Formula & Symmetry & Case & Theory & Result & measured \\
\hline
HfSSe & - & Sb substituting for Se in a sheet, 1 in 12 & GGA-PBEsol & unit-cell parameter a 3.641 Å; height difference Δz between the highest and lowest atoms 3.396 Å; average of the 3 shortest interatomic distances from the doping site 2.924 Å; change in the in-plane area per atom -0.770 % & - \\
Au$_4$Pt & R-3m, No. 166 & - & GGA-PBEsol & unit-cell parameter a 2.850 Å; cell parameter along the c axis 35.26 Å & - \\
LaYO3 & P21/m & - & DFT-LDA & unit-cell parameter a 5.778 Å; cell length b 3.735 Å; cell parameter along the c axis 6.575 Å & - \\
hexagonal diamond Sn & P63/mmc & As substituting for Sn, 25% As & DFT-LDA & unit-cell parameter a 4.620 Å; cell parameter along the c axis 6.775 Å; average of the 4 shortest interatomic distances from the doping site 2.694 Å; volume change per atom -7.212 % & - \\
W$_2$S$_3$Se & R3m, No. 160 & - & r2SCAN+D3(BJ) & unit-cell parameter a 3.202 Å; cell parameter along the c axis 37.66 Å & - \\
beta-TiBr$_3$ & - & - & PBE+D3(BJ) & unit-cell parameter a 6.556 Å; cell parameter along the c axis 5.886 Å & a = 6.595, c = 6.095 Å (powder) \\
TaNbMo2Al12 & Pmmm & W substituting for Mo, 1 in 4 & r²SCAN & unit-cell parameter a 3.756 Å; cell length b 7.747 Å; cell parameter along the c axis 8.395 Å; average of the 12 shortest interatomic distances from the doping site 2.776 Å; volume change per atom -0.044 % & - \\
Al$_4$CuAu & I422, No. 97 & - & GGA-PBEsol & unit-cell parameter a 6.142 Å; cell parameter along the c axis 5.048 Å & - \\
Cd$_3$SeS$_2$ & Cmc2$_1$, No. 36 & Al replacing Cd (AlCd) (next to 2 S and 2 Se), 16.7% Al doping & r²SCAN & unit-cell parameter a 12.60 Å; cell length b 7.319 Å; cell parameter along the c axis 6.839 Å; average of the 4 shortest interatomic distances from the doping site 2.351 Å; volume change per atom -1.107 % & - \\
rutile-type SiO$_2$ & - & Nb replacing Si (NbSi), 1/8 substitution & DFT-LDA & unit-cell parameter a 4.239 Å; cell parameter along the c axis 2.746 Å; average of the 6 shortest interatomic distances from the doping site 1.966 Å; volume change per atom 6.525 % & - \\
VCoSi & F-43m & Ti substituting for V, 12.5% Ti & GGA-PBE & unit-cell parameter a 5.435 Å; average of the 4 shortest interatomic distances from the doping site 2.400 Å; volume change per atom 1.009 % & - \\
Mn$_2$CaSb$_2$ & P-3m1, No. 164 & at a (0001) biaxial strain of -2.4%, indices referred to the ordered structure's axes & GGA-PBEsol & unit-cell parameter a 4.251 Å; cell parameter along the c axis 7.532 Å & unstrained Mn2CaSb2 (P-3m1): a = 4.536, c = 7.493 Å (single crystal, single-crystal XRD) \\
SiC & R-3m, No. 166 & - & GGA-PBE & unit-cell parameter a 3.100 Å; cell parameter along the c axis 16.04 Å; crystallographic density D$_x$ 2.991 g cm⁻³; average nearest-neighbour interatomic distance 1.761 Å; minimum distance between any two atoms 1.609 Å & SiC (moissanite, P63mc): density = 3.22 g/cm³ (synthetic) \\
Ga$_2$InN$_3$ & P6$_3$mc, No. 186 & - & GGA-PBE & unit-cell parameter a 3.336 Å; cell parameter along the c axis 16.40 Å & - \\
Cd$_2$ZnSSe$_2$ & Cm, No. 8 & - & GGA-PBE & unit-cell parameter a 7.279 Å; cell length b 12.68 Å; cell parameter along the c axis 4.171 Å & - \\
AlIn$_4$P$_5$ & R3m, No. 160 & - & GGA-PBE & unit-cell parameter a 4.147 Å; cell parameter along the c axis 50.85 Å & - \\
SnSiO$_4$ & Cmmm, No. 65 & - & GGA-PBEsol & unit-cell parameter a 6.278 Å; cell length b 6.436 Å; cell parameter along the c axis 2.956 Å & - \\
B27 FeB & - & - & GGA-PBE & unit-cell parameter a 5.443 Å; cell length b 2.948 Å; cell parameter along the c axis 4.004 Å; crystallographic density D$_x$ 6.891 g cm⁻³; average nearest-neighbour interatomic distance 1.968 Å; minimum distance between any two atoms 1.792 Å & a = 5.502, b = 2.948, c = 4.06 Å (300 K, diffraction, on the paper's own axes), density = 6.75 g/cm³ \\
MoWSi$_4$ & P2, No. 3 & Nb replacing W (NbW) (site 2 of 3), 1/6 substitution & GGA-PBEsol & unit-cell parameter a 4.599 Å; cell length b 6.566 Å; cell parameter along the c axis 7.980 Å; average of the 10 shortest interatomic distances from the doping site 2.630 Å; volume change per atom 0.559 % & - \\
AgNaClBr & R3m, No. 160 & - & GGA-PBE & unit-cell parameter a 4.145 Å; cell parameter along the c axis 19.68 Å; crystallographic density D$_x$ 4.189 g cm⁻³; average nearest-neighbour interatomic distance 2.850 Å; minimum distance between any two atoms 2.827 Å & - \\
ZrSiS & P4/nmm, No. 129 & ε$_{biaxial}$ = -2.4%, strain plane (001) & GGA-PBEsol & unit-cell parameter a 3.438 Å; cell parameter along the c axis 8.182 Å & unstrained ZrSiS (tetragonal layered, P4/nmm): a = 3.544, c = 8.055 Å (powder XRD) \\
HgZnCd$_2$SSe$_3$ & Pm, No. 6 & Sb replacing Se (SbSe) (next to 1 Cd, 2 Hg and 1 Zn), 1/12 substitution & GGA-PBEsol & unit-cell parameter a 6.886 Å; cell length b 4.114 Å; cell parameter along the c axis 7.382 Å; average of the 4 shortest interatomic distances from the doping site 2.686 Å; volume change per atom 0.794 % & - \\
theta-Ga$_2$Cu & P4/mmm, No. 123 & - & DFT-LDA & unit-cell parameter a 2.779 Å; cell parameter along the c axis 5.702 Å & a = 2.83, c = 5.839 Å (diffraction) \\
InSc$_3$YN$_5$ & Imm2, No. 44 & - & GGA-PBEsol & unit-cell parameter a 3.248 Å; cell length b 4.596 Å; cell parameter along the c axis 16.23 Å; crystallographic density D$_x$ 5.603 g cm⁻³; average nearest-neighbour interatomic distance 2.255 Å; minimum distance between any two atoms 2.231 Å & - \\